| Compound | Symmetry | System | Functional | Remark | Result | expt. |
|---|---|---|---|---|---|---|
| In4SSe3Te2 | - | 2D slab | PBE | - | mean distance to the closest neighbouring atom 2.762 Å; geometric thickness (center to center of the outermost atoms) 6.836 Å; lattice parameter a 4.012 Å; b lattice parameter 7.111 Å; average distance from the In site to its 6 nearest neighbors 2.867 Å | - |
| Na3HI2 | P4/mmm | - | PBE+D3 | - | volume per atom 31.9 Å^3/atom | - |
| VNbO4 | Cmmm | biaxially strained by +1.5% in the (001) plane | PET-OMat-S (machine-learned potential) | - | strain energy per atom 4.525 meV per atom; mean in-plane normal stress in the tension-positive convention 4.087 GPa | - |
| potassium hexafluorocobaltate(III) (K3CoF6) | Fm-3m | - | MACE-MPA-0 (machine-learned potential) | - | volume per atom 17.6 Å^3/atom | - |
| PbSnBr2I2 | Pm | - | rev-vdW-DF2 | - | lattice parameter a 7.690 Å; b lattice parameter 4.448 Å; cell parameter along the c axis 33.54 Å; ρ 5.352 g/cm³; mean distance to the closest neighbouring atom 3.096 Å; β (conventional cell) 90.46 degrees | - |
| BeZnSeTe | P3m1 | - | PBE | - | formation energy -0.47 eV/atom | - |
| Sc2Ga2SiO8 | C2/m | - | PBE | - | formation energy -2.64 eV/atom | - |
| MoReTe4 | P-6m2 | - | LDA | - | formation energy -0.06 eV/atom | - |
| β-cesium chloride | - | in the CsBr lattice | PBEsol | - | mean high-frequency relative permittivity 2.328 | unstrained CsCl (phase not stated): electronic permittivity 2.6 (from n squared) |
| In4GaB3N8 | P3m1 | - | PET-OMAD-S (machine-learned potential) | - | formation energy 0.02 eV/atom | - |
| MgAl2 | P-3m1 | in the CdAl2 lattice | LDA | without LO-TO splitting | highest optical phonon frequency at Γ 259 1/cm | - |
| HfZrSi2 | P2_1/m | biaxially strained by -0.5% in the (001) plane | PBE | - | lattice parameter a 5.259 Å; b lattice parameter 3.781 Å; cell parameter along the c axis 6.989 Å; ρ 7.787 g/cm³; mean distance to the closest neighbouring atom 2.595 Å; minimum distance from Zr to its nearest neighbors 2.724 Å | - |
| L12 ScAl3 | Pm-3m | - | optB86b-vdW | - | Poisson's ratio (Voigt–Reuss–Hill average) 0.187; longitudinal wave velocity of the polycrystalline aggregate 7.707 km/s; transverse elastic wave velocity in the polycrystal 4.782 km/s; elastic-constant Debye temperature T_D 609.1 K | Poisson's ratio 0.201 |
| ferroelectric lithium niobate | R3c | uniaxially strained by -1.5% along [11-20], zero transverse strain | HSE06@PBE | - | calculated minimum direct band gap 5.490 eV | unstrained LiNbO3 (R3c): smallest direct gap 4.12 eV (optical absorption) |
| ThCr2Si2-type PrCo2Si2 | I4/mmm | +1.6% biaxial strain in the (001) plane | PBE | doubtful: the cells may be in different spin or electronic states, so their differences needn't come from the stated change | magnetic moment per atom 0.34 Bohr magnetons per atom | - |
| SiGe | P-6m2 | biaxially strained by -0.5% in the (10-10) plane | PBEsol | - | volume per atom 21.3 Å^3/atom | - |
| VNi15Si4 | P4/mmm | - | PBE | - | lattice parameter a 3.509 Å; cell parameter along the c axis 17.52 Å | - |
| anti-K2NiF4-type Ba4As2O | - | biaxially strained by +2.4% in the (100) plane | GLLB-SC | - | hole eff. mass (directional harmonic avg.) 0.432 m0 | - |
| 1T-SnSe2 | P-3m1 | +1.5% uniaxial strain along [1-100], other dimensions held | MACE-MPA-0+D3(BJ) (machine-learned potential) | - | strain energy per atom 1.615 meV per atom; longitudinal stress in uniaxial tension (+) or compression (−) 1.319 GPa | - |
| spinel cobalt ferrite | Fd-3m | - | PBE+U | - | formation energy -1.63 eV/atom | formation enthalpy -1088.7 kJ/mol (cubic, 298 K) |
| CuGeO2 | P4/nmm | on the lattice of SnGeO2 | vdW-DF-cx | - | electronic density of states near the Fermi level (within about 0.2 eV) 0.249 states/eV per atom | - |
| TiReS2Se2 | - | 2D slab | PBEsol | - | electronic density of states near the Fermi level (within about 0.2 eV) 0.337 states/eV per atom | - |
| Na6MnCl8 | Fm-3m | +1.5% uniaxial strain along [110] | PBEsol | - | volume per atom 23.2 Å^3/atom | unstrained Na6MnCl8 (Fm-3m): volume 23.59 Å³/atom (diffraction) |
| YTaO4 | P-4m2 | - | PBE | - | formation energy -3.07 eV/atom | YTaO4 (M' monoclinic, P2/c): formation enthalpy -2067 kJ/mol (powder, 298 K, oxide melt solution calorimetry with literature oxide enthalpies) |